At the revPBE+D3(BJ) level, SnO2 [I-42d, #122] (remark: doubtful: it relaxed to a cell whose proportions differ from the given one's by over 8%) shows a calculated energy gap of 2.27 eV. In experiments on SnO2 (rutile, P42/mnm), the band gap is 3.8 eV (powder, UV-vis-NIR diffuse reflectance).
According to LDA, In2GeSiO7 [Cm, #8] has a calculated energy gap of 2.46 eV.
At the r2SCAN level, MnS2 [Pnnm, #58] (remark: not the ground state) shows a calculated energy gap of 0.00 eV. As measured, MnS2 (Pa-3) has a band gap of 2.0 eV (approximate value quoted from Zhou et al.).
According to PBE+D3(BJ), GaAlO3 [Cm] has a calculated energy gap of 3.22 eV. Experimentally, GaAlO3 (alloy, R-3c) has a band gap of 6.45 eV (film, XPS energy-loss onset).
At the BLYP level, Ga2Al5As7 [C2, #5] (ordering with C2 symmetry, 52% of pairs unlike) shows a calculated energy gap of 1.49 eV.
At the r2SCAN level, AlB3P4 [Imm2, #44] shows a calculated energy gap of 0.00 eV.
According to PBE0, GaAlBi2 [P-4m2, #115] has a calculated energy gap of 0.67 eV.
According to PBEsol, SnSiO4 [R-3m] (at 8 GPa) has a calculated energy gap of 3.40 eV.
At the r2SCAN level, Ag2Cu3InSn2 [Pm, #6] (ε_biax = +2% in the (100) plane) shows a calculated energy gap of 0.00 eV.
According to r2SCAN, Y4Sc2InGaN8 [Cm, #8] has a calculated energy gap of 1.21 eV.
At the optB88-vdW level, MoNb2N3 [P-62m, #189] shows a calculated energy gap of 0.00 eV.
According to r2SCAN, Cs4SnTeS3 [R3m, #160] has a calculated energy gap of 2.33 eV.
According to r2SCAN, PbSiGe2 [P3m1, #156] (-2.25% [0001] uniaxial strain) has a calculated energy gap of 0.00 eV.
At the PBEsol level, BiSbAs2Cl2 [P-6m2, #187] shows a calculated energy gap of 0.00 eV.
According to HSEsol, MnZnAsF [P3m1, #156] (P = 6 GPa) has a calculated energy gap of 0.00 eV.
According to PBEsol, ZrPtSi4 [Amm2, #38] (P = 6 GPa) has a calculated energy gap of 0.00 eV.
According to r2SCAN, AuIn8Sb [C222, #21] (lattice parameters set to AuSn8Sb values) has a calculated energy gap of 0.00 eV.
According to RPBE, Mg3ZnO4 [C2/c, #15] has a calculated energy gap of 2.98 eV.
At the PBE level, Mg2STe [P3m1] (+2.4% biaxial strain in the (11-20) plane) shows a calculated energy gap of 1.21 eV.
According to HSE06+D3(BJ)-ATM, In4S3Se3 [P2/m, #10] (ε_biax = -3% in the (001) plane) has a calculated energy gap of 0.73 eV.
According to PBEsol, MnFeCo3Pd3 [R-3m] has a calculated energy gap of 0.00 eV.
According to PBE0@PBE, RbNaO8Br2 [R3m, #160] has a calculated energy gap of 5.06 eV.
According to PBEsol, CoFe4 [P-1] (on the lattice of CoCu4) (remark: doubtful) has a calculated energy gap of 0.00 eV.
According to r2SCAN, Ta2Nb3TiC6 [Pm, #6] (-3.6% [010] uniaxial strain) has a calculated energy gap of 0.00 eV.